Formula & Space group & Case & Functional & V/N [A^3/atom] & experiment \\
\hline
α-tin(II) oxide & - & biaxially strained by +1% in the (001) plane & rVV10 & 18.9 & unstrained SnO (P4/nmm): volume 17.46 Å³/atom (diffraction) \\
Zn5S4Se & R3m & +2% uniaxial strain along [0001] & DFT-PBEsol & 20.1 & - \\
anatase-type SnO2 & I41/amd & +2.4% biaxial strain in the (001) plane & rigid-ion Morse (force field) & 13.6 & unstrained SnO2 (P42/mnm): volume 11.97 Å³/atom (diffraction) \\
SrCo$_{3}$Ni$_{6}$As$_{5}$ (strontium cobalt nickel arsenide) & No. 194 & - & DFT-PBE & 14.5 & - \\
rhenium ditelluride & No. 205 & - & DFT (LDA) & 22.0 & - \\
TaVNbCN$_{2}$ & No. 38 & biaxially strained by +3% in the (010) plane & PET-OMat-S (machine-learned potential) & 11.4 & - \\
Cs$_{2}$Au$_{2}$Br$_{3}$Cl$_{3}$ & No. 42 & biaxially strained by -1.2% in the (100) plane & PET-OMAD-S (machine-learned potential) & 30.3 & - \\
SrCaO$_{2}$ (strontium calcium oxide) & No. 62 & - & DFT-PBEsol & 15.5 & - \\
Re$_{3}$B (rhenium boride) & No. 63 & biaxially strained by -0.75% in the (001) plane & DFT (LDA) & 12.1 & unstrained Re3B (Cmcm): volume 12.21 Å³/atom (diffraction) \\
PbZnTe$_{2}$ (lead zinc telluride) & No. 140 & external pressure of 4 GPa & DFT-PBE & 26.6 & - \\
In$_{3}$Ga$_{3}$Sb$_{2}$As$_{4}$ & No. 6 & - & MACE-MPA-0 (machine-learned potential) & 28.8 & - \\
ZnPdAl$_{2}$ intermetallic & No. 225 & - & revPBE & 15.3 & - \\
SiGe$_{7}$ & No. 8 & biaxially strained by -1% in the (010) plane & DFT-r2SCAN & 22.1 & - \\
nonacobalt octasulfide & No. 225 & biaxially strained by +1.5% in the (110) plane & MACE-MPA-0 (machine-learned potential) & 14.1 & unstrained Co9S8 (Fm-3m): volume 14.39 Å³/atom (diffraction) \\
InGaN$_{2}$ (indium gallium nitride) & No. 115 & - & PET-OMAD-S (machine-learned potential) & 13.3 & - \\
Cd$_{3}$Pb$_{3}$S$_{5}$Se & No. 156 & - & DFT-PBEsol & 29.3 & - \\